DFT results

## Nb1 Ti2 Tl1 (No. 63)
r2SCAN results
bulk elastic modulus: 125 GPa

## Hf1 Nb2 O24 P6 Sn1(01-12) slab (No. 146)
r2SCAN results
remark: may be polar
surface energy: 1.00 J m⁻²

## Y3InO6 (Ia-3)
HSE06 results
net magnetization: 0.00 μB per atom

## Cu1 Nb1 (No. 59)
r2SCAN+rVV10 results
volume per atom: 15.0 A^3/atom

## Li2 O4 Si1 Zn1 (No. 31), ISPIN = 1
r2SCAN results
mass per unit volume: 3.54 g/cc
cohesive energy: 5.08 eV/atom

## Ag2BeSnS4 (I-4), (213) surface
r2SCAN+rVV10 results
remark: may be polar
surface energy: 0.68 J m⁻²

## Cu2BeSnSe4 (I-4)
the study of doping limits (r2SCAN+rVV10, against HSE06's band edges) results
n-type dopability limit below the conduction-band minimum (CBM): 0.446 eV
E_pin(p-type) − E_VBM: 0.00 eV

## Mn2Fe4Ga2H (P4/mmm), (001) surface
RPBE results
RPBE adsorption energy of O: -0.65 eV
CO adsorption energy (RPBE): -1.28 eV
ΔE_O* − ΔE_CO* from RPBE: 0.63 eV

## Rh31 Zn1 (No. 221)
r2SCAN results
volume per atom: 13.7 A^3/atom

## Gd1 K1 S2 (No. 166)
r2SCAN results
net magnetization: 0.00 μB per atom

## chalcopyrite CuInSe2
r2SCAN+rVV10 results
elongation of the Wulff shape: 1.18
flatness of the equilibrium crystal shape: 1
fraction of the Wulff shape covered by the predominant {hkl} family: 42 %
weighted surface energy of the Wulff shape: 0.57 J m⁻²
formation energy E_f of 5 nm NPs: -0.425 eV/atom
sphericity (Wulff construction): 0.93

## ScHf2N3 (P-3m1), interstitial S
r2SCAN results
change in total magnetic moment of the cell on adding one S atom: 0.00 μB

## Pd1 Se5 Ta2 (No. 63)
r2SCAN+rVV10 results
mass per unit volume: 7.78 g/cc
energy relative to competing phases: 27 meV per atom
cohesive energy: 5.12 eV/atom
Fermi-level density of states: 0.12 per eV per atom

## Co3 La4 O9(100) slab (No. 62)
r2SCAN results
ionization energy: 3.82 eV

## As1 Sc2 Se1 (No. 194)
r2SCAN results
modulus of rigidity: 59 GPa
Young's modulus E: 145 GPa

## orthorhombic Bi2SiO5 (No. 36)
G₀W₀@r2SCAN (with r2SCAN's spin-orbit coupling added) results
calculated minimum direct band gap (G0W0+SOC): 4.23 eV
calculated difference between the direct and fundamental band gaps (G0W0+SOC): 0.04 eV

## C11b HfPd2
r2SCAN results
formation energy: -0.83 eV/atom

## F8 O1 Sb2(102) slab (No. 13)
r2SCAN+rVV10 results
remark: may be polar
surface energy: 0.36 J m⁻²

## pyrite-type MgF2
a hybrid's calculation of manganese's light (HSE06 ΔSCF on r2SCAN+U's structure, scaled to measurement) results
Eem(Mn²⁺): 2.196 eV

## Hg3 Se4 Te1 Zn2 (No. 44)
r2SCAN+rVV10 results
calculated VBM–CBM gap: 0.00 eV

## InGaN2 (I-42d)
HSE06 results
calculated VBM–CBM gap: 1.50 eV
experiment: In0.5Ga0.5N (alloy, wurtzite, P63mc): band gap 1.75 eV (film, 295 K, optical absorption)

## Al1 Ba1 La1 O4 (No. 19)
an estimate of Ce³⁺'s light (PBEsol ΔSCF and a learned potential's force constants) results
estimated Stokes shift of the Ce³⁺ emission: 0.27 eV
estimated PL linewidth of each Ce(III) doublet component at T = 300 K: 211 meV

## In1 Pt2 Y1(10-11) slab (No. 194)
r2SCAN results
vacuum work function: 3.28 eV

## As4 Be1 Cd1 Si2(110) slab (No. 82)
r2SCAN results
surface energy: 0.74 J m⁻²

## K2CoO2 (P21/c)
r2SCAN+U results
mass per unit volume: 2.95 g/cc
energy relative to competing phases: 7 meV per atom

## Y16Si31P (Fmm2)
r2SCAN results
formation energy: -0.56 eV/atom

## Ruddlesden-Popper Sr2FeO4
r2SCAN, for its lowest face results
surface energy γ: 0.65 J m⁻²
Φ: 2.54 eV

## Be3 Co4 Ge1(112) slab (No. 123)
r2SCAN results
r2SCAN molecular adsorption energy of NH3: -1.00 eV

## V2C (Pbcn), dilute Tl solute
r2SCAN results
dissolution energy of thallium: 5.08 eV
enthalpy of dissolution per Tl atom at saturation: 5.08 eV
misfit volume of Tl: 8.6 Å^3

## O4 Sn1 W1 (No. 52)
r2SCAN+rVV10 results
volume per atom: 13.6 A^3/atom
experiment: volume 13.65 Å³/atom (diffraction)

## Cu2GeO3 (Cc), interstitial O
the study of a defect (r2SCAN, against HSE06's band edges) results
E_form (mid-gap Fermi level, growth conditions favoring the defect): 0.10 eV
energy to form the interstitial from its elemental reservoir at a mid-gap Fermi level: -1.44 eV

## Fe2 Sn1 U2 (No. 127)
r2SCAN results
net magnetization: 0.24 μB per atom